Simulation summary

According to B1WC, orthorhombic AlIn4N5 (Imm2, #44) (+2.4% uniaxial strain along [010]) has a calculated direct band gap of 0.946 eV.
According to HSE06, monoclinic BrCl4ITl2Zr (Cm, #8) (+4.5% biaxial strain in the (001) plane, other dimensions held) has a calculated direct band gap of 3.705 eV.
According to HSE06, wurtzite BeO (P63mc) (+3.6% uniaxial strain along [1-100], other dimensions held) has a calculated direct band gap of 9.085 eV. Experimentally, unstrained BeO (wurtzite, P63mc) has a band gap of 10.6 eV.
At the PBEsol level, CsPbBr3 (Cmcm) (+3.6% biaxial strain in the (010) plane, other dimensions held) shows a calculated direct band gap of 2.717 eV.